[r2SCAN+rVV10] C4H7N3S2 [P21/c] (remark: doubtful: the cells may differ in a second way, such as a distortion that only some of them made, so their differences needn't come from the stated change): effective mass of electrons = 0.76 m0
[r2SCAN+D3(BJ)] C₆H₁₀Se₆ [C2], at 6 gigapascals: effective mass of electrons = 1.11 m0
[GGA-PBEsol] SSe₃Sr₆Te₂ [C2/m] (remark: doubtful): effective mass of electrons = 0.36 m0
[HSE] C13H11Br2N2Sb [Cm], -0.8% biaxial strain in the (001) plane: effective mass of electrons = 2.95 m0
[GGA-PBEsol] barium strontium scandium oxide BaSrSc₄O₈ [P1]: effective mass of electrons = 0.53 m0
[GGA-PBEsol] SrMg2P2 [I4/mmm]: effective mass of electrons = 0.27 m0
[r²SCAN] bismuth sulfide Bi₂S₃ [P31c], biaxially strained by -1.6% in the (0001) plane: effective mass of electrons = 0.24 m0; vs experimental value: Bi2S3 (Pnma): electron mass 0.76 m_e (polycrystal, 3.4e+19 carriers per cm³, 295 K)
[TASK] BeCd4Se5 [I-4]: effective mass of electrons = 0.17 m0